DFT results

## GaAl2PAs2 (I-4m2), +2% uniaxial strain along [001], other dimensions held
GGA-PBEsol results
computed smallest direct gap: 1.283 eV

## AgSi (P21/m), on the lattice of MgSi
r²SCAN results
density of states within about 0.2 eV of the Fermi level: 0.199 states/eV per atom
mean Fermi velocity: 9.477 10⁵ m/s
Drude plasma energy (mean over directions): 5.089 eV
resistivity times mean free path, ρλ (mean over directions): 19.05 10⁻¹⁶ Ω m²

## yttrium orthoaluminate (P3m1, No. 156), (0001) in-plane biaxial strain of -3%
HSE06+BSE results
refractive index at 589 nm with excitons: 1.992
measured: unstrained YAlO3 (Pnma): refractive index = 1.95

## BaPbSO₆ (P312, No. 149)
HISS+SOC results
electron effective mass: 0.51 m_e

## Co₂IrSi₃ (P4/mmm, No. 123)
PBEsol+DMFT results
largest lasting moment of a d shell in the paramagnet: 0.198 μB
largest instantaneous moment of a d shell: 1.312 μB
mass enhancement of the quasiparticles: 1.351

## ordered Mg₀.₅Zn₀.₅Sr (Fm3̄m, No. 225), constrained to the MgLa₂Zn lattice
LDA (VWN)+SOC results
density of states within about 0.2 eV of the Fermi level: 0.603 states/eV per atom
mean Fermi velocity: 4.557 10⁵ m/s

## LaLu₂F₃At₆ (Cm, No. 8)
HSE06+D3(BJ) results
bulk modulus: 34 GPa

## Pd (Fm-3m)
optB88-vdW results
volume: 15.3 Å³/atom
measured: volume = 14.75 Å³/atom (diffraction)